Computed values

Crystal; Space group; System; expt.; Method; Volume [Å3/atom]
monoclinic Li₂Ca₃Zn₂P₄; C2/m, No. 12; -; -; r²SCAN+rVV10; 19.6
cubic Ho₂Sn₂O₇; Fd3̄m, No. 227; -; -; r2SCAN meta-GGA; 12.6
monoclinic Pb₁₁ZnSn₄Te₁₆; Cm, No. 8; -; -; HSEsol; 32.9
tetragonal Ta₅S₂; I4/mmm, No. 139; -; -; rev-vdW-DF2; 16.9
triclinic AsSeS₅; P1, No. 1; -; -; r²SCAN+rVV10; 28.1
orthorhombic Hf₃B₄; Immm, No. 71; -; -; r2SCAN meta-GGA; 11.6
MgAs2O6; P-31m; no spin; -; r²SCAN+U; 10.0
orthorhombic YTiSbO₆; Pna2₁, No. 33; -; -; r2SCAN meta-GGA; 11.7
Ag2CdSiTe2Se2; C2; -; -; HSE06+D3; 27.1
orthorhombic Zr₂₃RuN₁₂; Pmm2, No. 25; -; -; r2SCAN meta-GGA; 15.9
tetragonal TiPt₂Cu; P4/mmm, No. 123; -; -; r²SCAN+rVV10; 14.2
monoclinic Ba₇LuTa₁₆O₄₈; Cm, No. 8; -; -; B3LYP; 15.7
orthorhombic Sr₃AlAs₃; Cmce, No. 64; -; volume 28.48 Å³/atom (200 K, diffraction); r²SCAN+rVV10; 28.4
SmScO3; Ibca; -; SmScO3 (Pnma): volume 12.70 Å³/atom (diffraction); r2SCAN meta-GGA; 14.1
monoclinic VTe₂I₂; C2/m, No. 12; -; -; r²SCAN+D4; 33.4
Nb4WSi3; I4/mcm; -; -; r2SCAN meta-GGA; 15.7
BiMg2O4; Fd-3m; -; -; r2SCAN meta-GGA; 12.3
cubic Sr₁₆Al₂₄O₄₈NSe₃; F4̄3m, No. 216; -; -; r2SCAN meta-GGA; 17.4
β-HfNCl; -; -; -; optB86b-vdW; 17.0
orthorhombic La₃Ga₈; Immm, No. 71; -; -; r2SCAN meta-GGA; 22.1
orthorhombic SmFe₂SiC; Cmcm, No. 63; -; -; r2SCAN meta-GGA; 14.1
orthorhombic CrSn₈Ge₇F₄₈; Fmmm, No. 69; -; -; r²SCAN0; 17.8
cubic In₃VO₆; Ia3̄, No. 206; -; -; r2SCAN meta-GGA; 12.4
cubic SmZrPt₆; Fm3̄m, No. 225; -; -; r2SCAN meta-GGA; 16.9
triclinic La₁₃Ga₂; P1̄, No. 2; -; -; r2SCAN meta-GGA; 34.8
Zr48Si15As; P1; -; -; r2SCAN meta-GGA; 20.7
InS; Pnnm; -; volume 23.29 Å³/atom (diffraction); r2SCAN meta-GGA; 24.9
orthorhombic CoPd₂Te₂; Ibam, No. 72; -; -; r²SCAN+rVV10; 18.0
tetragonal Ti₂Zn₂Al; I4/mmm, No. 139; -; -; r2SCAN meta-GGA; 15.3
Y5Ge2Sb2; Cmce; -; -; r2SCAN meta-GGA; 26.6
trigonal Hf₃₆O; P3̄m1, No. 164; NSP calculation; -; r2SCAN meta-GGA; 21.8
ScAsS; Pnma; -; -; r²SCAN+rVV10; 18.0